According to r2SCAN, NaLiV2O6 (C2/c) has an ion-clamped dielectric constant of 3.45, a frequency of the lowest-lying optical mode of 76 cm^-1, a highest Γ-point phonon frequency including LO–TO splitting of 1022 cm^-1 and a wavenumber span over which the real part of the dielectric function ε1 is negative, within 770 to 1250 cm⁻¹ of 0 cm^-1. According to HSE06, CsClF (I4/mmm) has an ion-clamped dielectric constant of 2.41, a min. optical phonon freq. (Γ point) of 37 cm^-1, a highest Γ-point phonon frequency including LO–TO splitting of 468 cm^-1, a static birefringence of 2.00 and a wavenumber of the lowest infrared-active vibration of 69 cm^-1. According to HSE06, Cs2TlInF6 (Fm-3m) has an ion-clamped dielectric constant of 2.39, a min. optical phonon freq. (Γ point) of -53 cm^-1 and a highest Γ-point phonon frequency including LO–TO splitting of 491 cm^-1. According to r2SCAN, Pb3MgNb2O9 (P-3m1) has an ion-clamped dielectric constant of 6.07, a min. optical phonon freq. (Γ point) of -105 cm^-1 and a highest Γ-point phonon frequency including LO–TO splitting of 831 cm^-1. As measured, Pb3MgNb2O9 (cubic perovskite (average), B-site disordered relaxor, Pm-3m) has an electronic permittivity of 5.83 (single crystal, fit of IR reflectivity). According to r2SCAN, LiZnI5 (Cm) has an ion-clamped dielectric constant of 3.88, a min. optical phonon freq. (Γ point) of -14 cm^-1 and a highest Γ-point phonon frequency including LO–TO splitting of 372 cm^-1. At the r2SCAN level, Na2BeF4 (Fddd) shows an ion-clamped dielectric constant of 1.78, a frequency of the lowest-lying optical mode of 82 cm^-1, a highest Γ-point phonon frequency including LO–TO splitting of 924 cm^-1 and a 1/ε∞ − 1/ε_0 of 0.348. According to r2SCAN, sodium aluminum tetrafluoride (P2_1/c) has an ion-clamped dielectric constant of 1.86, a frequency of the lowest-lying optical mode of 60 cm^-1, a highest Γ-point phonon frequency including LO–TO splitting of 824 cm^-1 and a 1/ε∞ − 1/ε_0 of 0.382. According to HSE06, Rb2LiYF6 (Fm-3m) has an ion-clamped dielectric constant of 2.09, a min. optical phonon freq. (Γ point) of 66 cm^-1 and a highest Γ-point phonon frequency including LO–TO splitting of 481 cm^-1. According to r2SCAN, β-tellurium(VI) oxide has an ion-clamped dielectric constant of 4.54, a min. optical phonon freq. (Γ point) of 227 cm^-1 and a highest Γ-point phonon frequency including LO–TO splitting of 873 cm^-1. According to r2SCAN, vysotskite (PdS) (P42/m) has an ion-clamped dielectric constant of 19.60. At the r2SCAN level, KNa4I4Cl (I4/m) shows an ion-clamped dielectric constant of 2.99. At the r2SCAN level, ZrSeS2 (P2_1/m) shows an ion-clamped dielectric constant of 8.20. According to r2SCAN, ScTaS4 (P2/c) has an ion-clamped dielectric constant of 8.88. At the r2SCAN level, rhombohedral potassium hexafluoroarsenate(V) shows an ion-clamped dielectric constant of 1.85, a min. optical phonon freq. (Γ point) of 68 cm^-1 and a highest Γ-point phonon frequency including LO–TO splitting of 723 cm^-1. At the r2SCAN level, YTiNbO6 (P2_12_12_1) shows an ion-clamped dielectric constant of 5.34, a frequency of the lowest-lying optical mode of 72 cm^-1 and a highest Γ-point phonon frequency including LO–TO splitting of 861 cm^-1. According to r2SCAN, gallium orthovanadate (I4_1md) has an ion-clamped dielectric constant of 7.90, a min. optical phonon freq. (Γ point) of -288 cm^-1 and a highest Γ-point phonon frequency including LO–TO splitting of 844 cm^-1. At the r2SCAN level, Li2NbSbO6 (C2) shows an ion-clamped dielectric constant of 3.79, a min. optical phonon freq. (Γ point) of 81 cm^-1, a highest Γ-point phonon frequency including LO–TO splitting of 752 cm^-1, a wavenumber of the lowest infrared-active vibration of 81 cm^-1 and a static birefringence of 1.91. At the HSE06 level, tin(II) sulfate (Pnma) shows an ion-clamped dielectric constant of 3.09, a min. optical phonon freq. (Γ point) of -22 cm^-1 and a highest Γ-point phonon frequency including LO–TO splitting of 1220 cm^-1. At the r2SCAN level, BaMgMo2O8 (P-3m1) shows an ion-clamped dielectric constant of 2.95, a min. optical phonon freq. (Γ point) of 28 cm^-1, a highest Γ-point phonon frequency including LO–TO splitting of 967 cm^-1 and an average polar-mode frequency ⟨ω⟩ of 32 cm^-1. According to r2SCAN, Ba(N3)Cl (P2_1/m) has an ion-clamped dielectric constant of 3.13. At the r2SCAN level, SmZrF7 (P2_1/c) shows an ion-clamped dielectric constant of 2.25, a frequency of the lowest-lying optical mode of 53 cm^-1, a highest Γ-point phonon frequency including LO–TO splitting of 633 cm^-1, a highest principal index of refraction of 1.50 and a largest principal component of the Born dynamical charge on zirconium of 4.90 e. According to PBEsol, KNa(N3)2 (P4/mcc) has an ion-clamped dielectric constant of 2.72, a min. optical phonon freq. (Γ point) of 70 cm^-1, a highest Γ-point phonon frequency including LO–TO splitting of 2162 cm^-1 and a 1/ε∞ − 1/ε_0 of 0.244. At the r2SCAN level, Cd3I4Cl2 (Pmmn) shows an ion-clamped dielectric constant of 4.29. At the r2SCAN level, indium oxide iodide (Pmmn) shows an ion-clamped dielectric constant of 4.71. At the r2SCAN level, Na2TlTaSe4 (Fmm2) shows an ion-clamped dielectric constant of 5.92, a frequency of the lowest-lying optical mode of 25 cm^-1, a highest Γ-point phonon frequency including LO–TO splitting of 287 cm^-1, a highest principal index of refraction of 2.52 and a mean Born effective charge Z* of thallium of 2.22 e. At the r2SCAN level, caustic soda (Imm2) shows an ion-clamped dielectric constant of 2.28, a min. optical phonon freq. (Γ point) of 141 cm^-1, a highest Γ-point phonon frequency including LO–TO splitting of 3750 cm^-1 and an average polar-mode frequency ⟨ω⟩ of 172 cm^-1. According to r2SCAN, Li2MgF4 (Cmmm) has an ion-clamped dielectric constant of 1.89, a frequency of the lowest-lying optical mode of 66 cm^-1, a highest Γ-point phonon frequency including LO–TO splitting of 635 cm^-1 and a 1/ε∞ − 1/ε_0 of 0.415. According to HSE06, KClF2 (P4/mmm) has an ion-clamped dielectric constant of 2.15, a min. optical phonon freq. (Γ point) of 52 cm^-1 and a highest Γ-point phonon frequency including LO–TO splitting of 605 cm^-1. According to r2SCAN, LiMgPO4 (Pna21) has an ion-clamped dielectric constant of 2.33. At the r2SCAN level, magnesium monosulfide (P3m1) shows an ion-clamped dielectric constant of 3.99, a min. optical phonon freq. (Γ point) of 26 cm^-1 and a highest Γ-point phonon frequency including LO–TO splitting of 443 cm^-1. Measurements on MgS (rock-salt, Fm-3m) find an electronic permittivity of 5.11. At the r2SCAN level, TlI-type stannous sulfide shows an ion-clamped dielectric constant of 16.59. As measured, SnS (Pnma) has an electronic permittivity of 14 (single crystal, along c, 300 K, oscillator fit to polarised far-infrared reflectivity). According to r2SCAN, Zr2TiGeO8 (Cmm2) has an ion-clamped dielectric constant of 5.08, a frequency of the lowest-lying optical mode of 50 cm^-1, a highest Γ-point phonon frequency including LO–TO splitting of 803 cm^-1, a highest principal index of refraction of 2.34 and a largest principal component of the Born dynamical charge on zirconium of 7.07 e.